Calculated properties

Calculations on TiSi5N8 (space group I-4, #82) (at 6 GPa) with PET-MAD-S 1.6+D3(BJ) (machine-learned potential) yield a volume per atom of 9.7 A^3/atom.
With r²SCAN, we obtain for Cs6ZnSnS6 (space group Cm, #8) (remark: doubtful: it includes the strain energy of another functional's geometry) an E_f of -1.24 eV atom⁻¹.
With r²SCAN, we obtain for Ta2CN (space group P3m1, #156) (-2% biaxial strain in the (0001) plane) an a of 3.186 Å, a lattice constant c of 5.992 Å, a mass per unit volume of 12.23 g/cm3, an average nearest-neighbor distance ⟨d_NN⟩ of 2.034 Å, a min. C–1NN distance of 2.040 Å and a longest center-to-vertex distance in the C coordination polyhedron of 2.061 Å.
With GGA-PBE, we obtain for EuBi2O4Br (space group P4/mmm, #123) a maximum site-projected spin moment of 6.009 μB.
Calculations on GeSe (space group P63/mmc, #194) with DFT-LDA (remark: doubtful: it includes the strain energy of another functional's geometry) yield an E − E_rocksalt of 80.65 meV per atom.
Calculations on Zr3VO8 (space group Pm-3m, #221) with r²SCAN yield a volume per atom of 10.5 A^3/atom.
With DFT-LDA, we obtain for Al4Ga3As7 (space group R3m, #160) (+0.75% shear strain between [1-100] and [0001]) a conduction-band effective mass of 0.05 mₑ.
With r²SCAN, we obtain for ordered K1.5Li0.5O (space group Pn-3m, #224) (at 12 GPa) a volume per atom of 15.7 A^3/atom.
Calculations on Sr2ScRuO6 (space group R-3, #148) with MACE-MPA-0 (machine-learned potential) (remark: without LO-TO splitting) yield a highest-frequency Γ mode without LO–TO splitting of 745 cm⁻¹.
With GGA-PBE, we obtain for RhCo2 (space group C2/m) a volume per atom of 12.2 A^3/atom.
Calculations on NbSnS3Se (space group P3m1, #156) with PBE+D3(BJ) yield a volume per atom of 20.8 A^3/atom.
Measurements on unstrained CdCO3 (R-3c) find a highest zone-centre phonon of 1393 cm⁻¹ (powder, Raman at ambient conditions). Calculations on otavite (CdCO3) (space group R-3c, #167) (+1.5% biaxial strain in the (0001) plane) with GGA-PBEsol (remark: without LO-TO splitting) yield a highest-frequency Γ mode without LO–TO splitting of 1380 cm⁻¹.
With GGA-PBEsol, we obtain for ordered HgSe0.5Te0.5 (space group R3m, #160) an a of 4.480 Å, a lattice constant c of 21.94 Å, a mass per unit volume of 7.938 g/cm3, an average nearest-neighbor distance ⟨d_NN⟩ of 2.700 Å, a min. Hg–1NN distance of 2.652 Å and a longest center-to-vertex distance in the Hg coordination polyhedron of 2.819 Å.
Calculations on ordered InP0.25As0.5Sb0.25 (space group Amm2, #38) with PET-OMat-S+D3(BJ) (machine-learned potential) yield a G_VRH of 23.94 GPa, a Young's modulus (Voigt–Reuss–Hill average) of 62.16 GPa, a highest phonon frequency at q = 0 for the cell used in the calculation of 293.3 cm⁻¹ and a ΔE relative to the Pmm2 configuration of 10.89 meV per atom.
With HSE06@PBE, we obtain for Tl6NbAsSe8 (space group P-43m, #215) a calculated smallest valence-to-conduction band gap at the same k-point of 1.831 eV.
Calculations on NiCu2Al (space group R-3m, #166) (+2.25% uniaxial strain along [0001]) with MACE-MPA-0 (machine-learned potential) yield an elastic strain energy of 3.708 meV per atom and a uniaxial stress (tension positive) of 4.183 GPa.
Calculations on Ba3Ca3GaBiO2 (space group P-4m2, #115) with r²SCAN yield an a of 5.143 Å, a lattice constant c of 10.24 Å, a mass per unit volume of 5.167 g/cm3 and an average nearest-neighbor distance ⟨d_NN⟩ of 2.709 Å.
Calculations on Cu2TlInSe4 (space group I-4, #82) with PET-OMAD-S (machine-learned potential) yield a c44 of 28.20 GPa, a Poisson's ratio (Voigt–Reuss–Hill average) of 0.352, a polycrystalline longitudinal elastic wave velocity v_l of 3.581 km s⁻¹, a polycrystalline shear wave velocity of 1.712 km s⁻¹ and a Debye temperature derived from elastic moduli of 197.2 K.
Experiment gives KTaO3 (Pm-3m) a formation enthalpy of -1408 kJ/mol, or -2.919 eV/atom (perovskite, powder, calorimetry). With r²SCAN, we obtain for cubic perovskite KTaO3 (started as R3c) an E_f of -2.95 eV atom⁻¹.
With PET-OMat-S (machine-learned potential), we obtain for Ru7Ni3 (space group Amm2, #38) (+1.6% biaxial strain in the (100) plane) a volume per atom of 13.3 A^3/atom.
With PET-OMat-S (machine-learned potential), we obtain for LaBi2 (space group Cmce, #64) (-1% biaxial strain in the (010) plane) a volume per atom of 33.0 A^3/atom.
As measured, BaTiO3 (perovskite, P4mm) has a band gap of 3.3 eV (approximate). With GW (G0W0@PBE), we obtain for rhombohedral BaTiO3 a calculated band gap of 3.92 eV.
Calculations on CuV2O6 (space group P-1, #2) (-1.5% biaxial strain in the (010) plane) with GGA-PBE yield a magnetic moment of 0.11 Bohr magnetons per atom.
With GGA-PBEsol, we obtain for CuNbO3 (space group R3c, #161) an E_f of -1.99 eV atom⁻¹.
With GGA-PBEsol, we obtain for Cs2HgBiF6 (space group Fm-3m, #225) a Fermi-level density of states of 0.350 states/eV per atom.
With PBE+D3(BJ), we obtain for Al2PCl2Br (space group P2/m, #10) (+1.5% shear strain between [001] and [010]) an orientationally averaged electronic relative permittivity ε_r,∞ of 3.856.
Calculations on Zr2Sn3Se10 (space group C2/m, #12) (+2% biaxial strain in the (100) plane) with PBE+D3(BJ) yield an a of 13.56 Å, a unit cell dimension b of 3.866 Å, a lattice constant c of 14.81 Å, a mass per unit volume of 5.715 g/cm3, an average nearest-neighbor distance ⟨d_NN⟩ of 2.720 Å and a min. Se–1NN distance of 2.695 Å.
With r²SCAN, we obtain for Sn2MnO4 (space group Fd-3m, #227) a magnetic moment of 0.65 Bohr magnetons per atom.
Calculations on KLaRu2O6 (space group Imm2) with MACE-MPA-0 (machine-learned potential) yield a volume per atom of 12.5 A^3/atom.
With revTPSS, we obtain for zinc blende Si0.5Ge0.5 (space group F-43m, #216) (at 3 GPa) a volume per atom of 20.8 A^3/atom.
With rev-vdW-DF2, we obtain for ordered TiS0.5SeTe0.5 (space group P3m1, #156) an a of 3.481 Å, a lattice constant c of 12.95 Å, a mass per unit volume of 5.051 g/cm3, an average nearest-neighbor distance ⟨d_NN⟩ of 2.562 Å, a min. Te–1NN distance of 2.813 Å and a longest center-to-vertex distance in the Te coordination polyhedron of 2.813 Å.
With DFT-LDA, we obtain for LaNdO3 (space group P3m1) (-0.8% biaxial strain in the (0001) plane) a maximum site-projected spin moment of 2.801 μB, an elastic strain energy of 1.647 meV per atom and a mean biaxial stress (tension positive) of -2.112 GPa.